First-principles data

Within MACE-MPA-0 (machine-learned potential), rhombohedral Hf₂Ti₂Ru (space group No. 166) is found to have a softest optical mode frequency at q = 0 (negative if unstable) of 87.95 cm-1.
orthorhombic BeZn₃Se₂Te₂ (space group No. 25) (P = 3 GPa) was studied in HSE06, where its theoretical minimum vertical band gap equals 2.509 eV.
Within LDA+U+SOC, hexagonal CsGdS₂ (space group No. 194) is found to have a net magnetic moment μ of 1.73 μB per atom.
LiTlSSe (space group I212121) was studied in MACE-MPA-0 (machine-learned potential), where its bulk modulus B0 equals 27 GPa.
Within r2SCAN+D3(BJ), 2H-tungsten diselenide (shear strain of +1.2% between the [112̄0] and [11̄00] directions) (remark: without LO-TO splitting) is found to have an ω_max(Γ) of 311 cm-1. In experiments on unstrained WSe2 (P63/mmc), the highest zone-centre phonon is 310 cm⁻¹ (resonant Raman scattering).
Within LDA, orthorhombic Ti₃TeSe (space group No. 63) is found to have an atomic volume of 19.7 A^3/atom.
orthorhombic BaCaZnAs₂ (space group No. 36) was studied in PBEsol, where its softest optical mode frequency at q = 0 (negative if unstable) equals 63.10 cm-1.
tetragonal Ga₄NSb₂As (space group No. 121) was studied in PBEsol, where its ΔHf equals -0.07 eV per atom.
Within r2SCAN, L10 iron platinum (space group No. 123) (remark: without LO-TO splitting) is found to have an ω_max(Γ) of 240 cm-1.
monoclinic Ca₃Tl₃SeS₂Cl₃ (space group No. 8) (uniaxial [100] strain of +2%, laterally clamped) was studied in HSE06, where its theoretical band gap Eg equals 3.25 eV.
Within HSE06, monoclinic Ca₂LaBiO₆ (space group No. 12) (using the Ca₂LaNbO₆ cell parameters) is found to have a theoretical minimum vertical band gap of 3.682 eV.
Within r2SCAN, Cd7S4Se3 (space group R3m) is found to have an orientationally averaged effective hole mass (harmonic average) of 0.393 m0.
orthorhombic ordered Zr₀.₅Ti₁.₅N (space group No. 74) was studied in MS-PBEl, where its atomic volume equals 13.4 A^3/atom.
tetragonal Ta₄WV (space group No. 123) was studied in r2SCAN+rVV10, where its atomic volume equals 16.7 A^3/atom.
Within optB86b-vdW, monoclinic Na₂Cd₂SSe₂ (space group No. 12) is found to have a me* of 0.17 m0.
Within HSE06, rhombohedral LaPdAuZn (space group No. 160) is found to have an atomic volume of 21.6 A^3/atom.